Calculated properties

Formula; Space group; Case; experimental value; Method; Remark; Theoretical band gap [eV]
(110) HfAuAg surface; P4/mmm; 5.0-Å-thick slab; -; DFT-HSE06; -; 0.00
Hf2Mn3Fe; P63/mmc; (10-10) surface, 4.2 Å film; -; PBEsol+DMFT; -; 0.00
Rb2HOBr; P21/m; (010) surface, 8.8 Å film; -; PBEsol+D3(BJ); -; 3.20
La3Al4Ge2; C2/m; -; -; HISS+SOC; -; 0.00
(11-20) Ti2RhC surface; R-3m; 7.4-Å-thick slab; -; HSE12; -; 0.00
(001) CaCu4P2 surface; P4_2/mnm; 9.4-Å-thick slab; -; DFT-HSE06; -; 0.00
Sr3Al2Si2; Immm; (010) surface, 7.1 Å film; -; DFT-HSE06; -; 0.00
ZnTe; R-3m; -; ZnTe (cubic, F-43m): band gap 2.26 eV (300 K); HISS; -; 1.91
(001) SrGeN2 surface; P2_1/c; 13.1-Å-thick slab; -; DFT-r2SCAN; -; 1.87
(100) LaNi2Si2 surface; P4/nmm; 8.1-Å-thick slab; -; DFT-HSE06; -; 0.00
(110) Ca5Au4Ge surface; P4/mmm; 10.0-Å-thick slab; -; HISS; -; 0.00
cobalt phosphosulfide; P2_1/c; -; CoPS (pyrite-type derivative, tetragonal): band gap 0.4 eV (298 K); DFT-HSE06; -; 1.31
(311) PtAg3 surface; Pm-3m; 6.0-Å-thick slab; -; DFT-HSE06; -; 0.00
NbGe2; P6422; (0001) surface, 13.5 Å film; bulk NbGe2 (P6222): band gap 0 eV (a metal, no gap); HSE12; -; 0.00
Ca2FeN2; C2/m; (001) surface, 5.6 Å film; -; DFT-HSE06; not the ground state; 0.00
GeSeTe; C2/m; -; -; HSE06+D3(BJ); -; 0.00
Cd2TiO4; P4_322; -; -; DFT-PBEsol; -; 1.84
(100) Ta3W2Mo surface; P2/m; 11.2-Å-thick slab; -; DFT-r2SCAN; -; 0.00
La2Ni3Si2; C2/m; (001) surface, 5.9 Å film; -; HSE12; -; 0.00
Pb4Sn2Te5Se; C2/m; -; -; HSE12; -; 0.78
(110) FeBi2F8 surface; C2/m; 11.5-Å-thick slab; -; DFT-r2SCAN; -; 1.16
(11-20) RbNaTlBi surface; R3m; 7.9-Å-thick slab; -; DFT-HSE06; -; 0.75
(100) TiMoVO6 surface; P4_2nm; 7.0-Å-thick slab; -; DFT-HSE06; -; 1.22
Sr4Au2N; I4/mmm; -; -; HISS; -; 0.00